DFT results

According to vdW-DF, nickel niobate [C2/m] has a highest spin magnetic moment among all atomic sites of 1.599 Bohr magnetons.
According to MACE-MPA-0 (machine-learned potential), FeCu2Ga4 [I4/mmm] (-3% biaxial strain in the (100) plane, other dimensions held) has a frequency of the lowest Γ-point optical mode (negative values denote imaginary frequencies) of 29.67 cm⁻¹.
At the DFT-HSE06 level, rubidium tantalate [R3̄] (using the KTaO₃ cell parameters) (remark: without LO-TO splitting) shows a maximum zone-center phonon frequency (no LO-TO splitting) of 820 cm⁻¹.
According to DFT-r2SCAN, tetragonal SiS2 [I-42d] (-4.5% uniaxial strain along [001]) has an average volume per atom of 22.2 A^3/atom. Experimentally, unstrained SiS2 (I-42d) has a volume of 21.34 Å³/atom (diffraction).
At the DFT-HSE06 level, Ag₂CeCl₆Cs [R3] (using the CsNa₂CeCl₆ cell parameters) shows a highest spin magnetic moment among all atomic sites of 0.985 Bohr magnetons.
According to DFT-r2SCAN, HfZrTi2Ni4Ge4 [Pm] has a computed E_gap of 0.75 eV.
According to DFT-HSE06, Ga₄Sr [I4/mmm] has a computed E_gap of 0.00 eV.
At the DFT (LDA) level, As₂Mg₂NaRb [P4mm] shows a conduction-band effective mass of 0.11 m₀.
According to DFT-HSE06, In3GaS4Te2 [Cm] has a computed E_gap of 2.51 eV.
According to DFT-r2SCAN, B₄HfMo [Immm] has a total EPC strength λ of 0.642 and an electron mean free path at 300 K of 6.416 nm.
At the TM level, Fe₄RuTa [F4̄3m] shows a net magnetic moment μ of 1.20 μB/atom.
According to rSCAN, CaCo₂Zr [P4/mmm] (using the CaZrIr₂ cell parameters) has a net magnetic moment μ of 0.31 μB/atom.
At the DFT-PBEsol level, Mo₂O₄Sr [I4₁/amd] shows a net magnetic moment μ of 0.00 μB/atom.
According to DFT-PBEsol, AlPSeZn [R3m] has a reciprocal of the direction-averaged inverse hole effective mass of 0.295 m₀, a Voigt–Reuss–Hill shear modulus of 37.45 GPa, a Young's modulus E in the Hill approximation of 96.58 GPa, a C11 of 134.3 GPa and a C12 of 51.46 GPa.
At the DFT-r2SCAN level, zinc-blende CdTe [F-43m] shows an average volume per atom of 35.3 A^3/atom. When it is measured, the volume is 34.01 Å³/atom (diffraction).
According to DFT-r2SCAN, Ru2Al3 [I4/mmm] has a near-Fermi-level density of states (DOS, window half-width ≈ 0.2 eV) of 0.239 states/eV per atom, a free-carrier plasma energy averaged over all directions of 4.421 eV, an unscreened plasma energy in the basal plane of 4.956 eV, a Drude plasma frequency for light polarized along c of 3.086 eV, a directionally averaged resistivity–mean free path product of 16.90 10⁻¹⁶ Ω m² and a ρ_0λ within the basal plane of 13.75 10⁻¹⁶ Ω m².
According to r2SCAN+D3(BJ), zinc-blende magnesium selenide [F4̄3m] ((001) biaxial strain, ε = +1.5%) has a frequency of the lowest Γ-point optical mode (negative values denote imaginary frequencies) of 270.8 cm⁻¹, a ⟨ε_∞⟩ of 4.247, a direction-averaged n(0) of 2.061 and a Δn (n_e − n_o) of -0.007. Experimentally, unstrained MgSe (rock salt, Fm-3m) has a refractive index of 2.44 (at 589 nm). Experimentally, unstrained MgSe (rock-salt, Fm-3m) has an electronic permittivity of 5.95.
At the DFT-PBEsol level, stannite Cu₂HgSe₄Sn [I4̄2m] (remark: doubtful) shows an isotropic average of the lattice thermal conductivity tensor at 300 K of 2.310 W/m-K, a κ_lat ⊥ c at 300 K of 2.532 W/m-K, a κ_ph ∥ c at 300 K of 1.865 W/m-K and an average κ_L at 300 K (isotopically pure) of 2.325 W/m-K.
At the DFT-PBEsol level, HfGeO4 [Pmmm] shows a formation energy from the elements of -2.61 eV atom⁻¹.
According to DFT-HSE06, MgCaZn3Te5 [Imm2] has a computed direct gap E_g,dir of 2.325 eV and a reciprocal of the direction-averaged inverse hole effective mass of 0.703 m₀.
According to DFT-HSE06, magnesium boron nitride [P6₃/m] has a computed direct gap E_g,dir of 3.776 eV.
According to PET-MAD-S 1.6 (machine-learned potential), AlGa₃P₃Sb [P3m1] has a frequency of the lowest Γ-point optical mode (negative values denote imaginary frequencies) of 49.71 cm⁻¹, an isotropic average of the lattice thermal conductivity tensor at 300 K of 23.23 W/m-K, a κ_lat ⊥ c at 300 K of 28.26 W/m-K, a κ_ph ∥ c at 300 K of 13.17 W/m-K and an average κ_L at 300 K (isotopically pure) of 23.79 W/m-K.
According to WC, ThSi2-type barium digermanide has a formation energy from the elements of -0.64 eV atom⁻¹.
According to PET-OMat-S+D3(BJ) (machine-learned potential), AlAuS₂ [Ibam] has a frequency of the lowest Γ-point optical mode (negative values denote imaginary frequencies) of 48.81 cm⁻¹, an isotropic average of the lattice thermal conductivity tensor at 300 K of 7.127 W/m-K and an average κ_L at 300 K (isotopically pure) of 7.179 W/m-K.